ordered Hg0.5Mg0.5Te in R3m, #160 was studied in PET-OMat-S+D3(BJ) (machine-learned potential), where its polycrystalline shear modulus in the Voigt-Reuss-Hill approximation equals 11.33 GPa, its Young's modulus E in the Hill approximation equals 30.88 GPa, its elastic stiffness constant C11 equals 57.96 GPa, its elastic stiffness constant C12 equals 31.24 GPa, its elastic stiffness constant C13 equals 25.85 GPa and its elastic stiffness constant C33 equals 56.87 GPa.
aluminum nitride (AlN) in F-43m, #216 was studied in DFT-r2SCAN, where its polycrystalline shear modulus in the Voigt-Reuss-Hill approximation equals 134.0 GPa, its Young's modulus E in the Hill approximation equals 332.1 GPa, its elastic stiffness constant C11 equals 311.4 GPa, its elastic stiffness constant C12 equals 163.3 GPa and its elastic stiffness constant C44 equals 199.1 GPa. In experiments on AlN (P63mc), the shear modulus is 126 GPa (ceramic, hot-pressed) and the Young's modulus is 340 GPa (ceramic, 98% AlN).
ordered Ta0.5Nb1.5AsBi in Cm, #8 was studied in PET-OMAD-S (machine-learned potential), where its polycrystalline shear modulus in the Voigt-Reuss-Hill approximation equals 65.17 GPa and its Young's modulus E in the Hill approximation equals 168.6 GPa.
Within PET-OMAD-S (machine-learned potential), NbTaAl10 in R-3 is found to have a polycrystalline shear modulus in the Voigt-Reuss-Hill approximation of 81.63 GPa, a Young's modulus E in the Hill approximation of 193.7 GPa, an elastic stiffness constant C11 of 183.0 GPa, an elastic stiffness constant C12 of 37.96 GPa, an elastic stiffness constant C13 of 65.79 GPa and an elastic stiffness constant C33 of 237.5 GPa.
Ba2TiPbO6 in P4/mmm was studied in DFT-PBE, where its polycrystalline shear modulus in the Voigt-Reuss-Hill approximation equals 77.94 GPa, its Young's modulus E in the Hill approximation equals 192.9 GPa, its elastic stiffness constant C11 equals 230.6 GPa, its elastic stiffness constant C12 equals 72.78 GPa, its elastic stiffness constant C13 equals 68.06 GPa and its elastic stiffness constant C33 equals 222.6 GPa.
Within DFT-PBEsol, GaCuMg4O6 in P2/m, #10 is found to have a polycrystalline shear modulus in the Voigt-Reuss-Hill approximation of 83.96 GPa, a Young's modulus E in the Hill approximation of 211.3 GPa, a polycrystalline Poisson's ratio ν (Hill average) of 0.258, a longitudinal wave speed c_L in a polycrystal of 7.397 km/s and a v_t (polycrystal) of 4.222 km/s.
BAlP2 in P-4m2, #115 was studied in MACE-MPA-0 (machine-learned potential), where its polycrystalline shear modulus in the Voigt-Reuss-Hill approximation equals 41.82 GPa, its Young's modulus E in the Hill approximation equals 106.8 GPa, its elastic stiffness constant C11 equals 127.6 GPa, its elastic stiffness constant C12 equals 30.82 GPa, its elastic stiffness constant C13 equals 64.90 GPa and its elastic stiffness constant C33 equals 165.5 GPa.
Within SevenNet-0 (machine-learned potential), NiMoHf in Imma, #74 is found to have a polycrystalline shear modulus in the Voigt-Reuss-Hill approximation of 39.45 GPa and a Young's modulus E in the Hill approximation of 110.1 GPa.
α-CsPbI3 in Pm-3m was studied in revPBE, where its polycrystalline shear modulus in the Voigt-Reuss-Hill approximation equals 6.02 GPa, its Young's modulus E in the Hill approximation equals 15.57 GPa, its elastic stiffness constant C11 equals 28.52 GPa, its elastic stiffness constant C12 equals 4.55 GPa and its elastic stiffness constant C44 equals 3.65 GPa.
Within PET-MAD-S 1.6 (machine-learned potential), In3GaP3Sb in Pmm2 is found to have a polycrystalline shear modulus in the Voigt-Reuss-Hill approximation of 31.14 GPa and a Young's modulus E in the Hill approximation of 79.61 GPa.
Within EAM (force field), B2 TiCo in Pm-3m, #221 is found to have a polycrystalline shear modulus in the Voigt-Reuss-Hill approximation of 29.99 GPa, a Young's modulus E in the Hill approximation of 83.49 GPa, an elastic stiffness constant C11 of 132.6 GPa, an elastic stiffness constant C12 of 127.3 GPa, an elastic stiffness constant C44 of 87.65 GPa and a polycrystalline Poisson's ratio ν (Hill average) of 0.392. When TiCo (Pm-3m) is measured, the shear modulus is 54 GPa, the Young's modulus is 143 GPa, the C11 is 203 GPa (rectangular parallelepiped resonance), the C12 is 129 GPa (rectangular parallelepiped resonance) and the C44 is 68 GPa (rectangular parallelepiped resonance).
Within rigid-ion Morse (force field), ordered MgSn0.5Ge0.5O3 in R3, #146 is found to have a polycrystalline shear modulus in the Voigt-Reuss-Hill approximation of 78.97 GPa, a Young's modulus E in the Hill approximation of 204.3 GPa, an elastic stiffness constant C11 of 328.5 GPa, an elastic stiffness constant C12 of 130.3 GPa, an elastic stiffness constant C13 of 85.13 GPa and an elastic stiffness constant C33 of 251.3 GPa.